Simulation summary

Crystal	Symmetry	Theory	Calculated bandgap [eV]	measured
AlMo3O6	P63/m	r²SCAN	0.5	-
Na2Se2O7	P-1	HSE06	5.3	-
CuMn2S3	Ibam	r²SCAN	0.4	-
SrBi3	Pm-3m	r²SCAN	0.0	band gap 0 eV (a metal, no gap)
Ti3Ta3N5	P63mc	r²SCAN	0.0	-
FePdAs	P4/nmm	PBEsol	0.0	-
MgZr2O5	Cmcm	r²SCAN	4.9	-
yttrium borate	R-3c	HSE06	7.1	-
RbSnSb	P63mc	r²SCAN	0.5	-
MnGeSb2	I-42d	HSE06	1.1	-
KLa4AlTi2O12	P4/mmm	B3LYP	4.3	-
Be2Al6O11	P-1	HSE06	7.8	-
magnesium heptaboride	Imma	HSE06	2.2	band gap 1.9 eV (single crystal, UV-vis spectroscopy)
Ta4V5B8	I4/m	r²SCAN	0.0	-
ZnIn2SnO6	Pcca	r2SCAN+rVV10	1.6	-
BiRh3S6	P2/c	r2SCAN+rVV10	0.2	-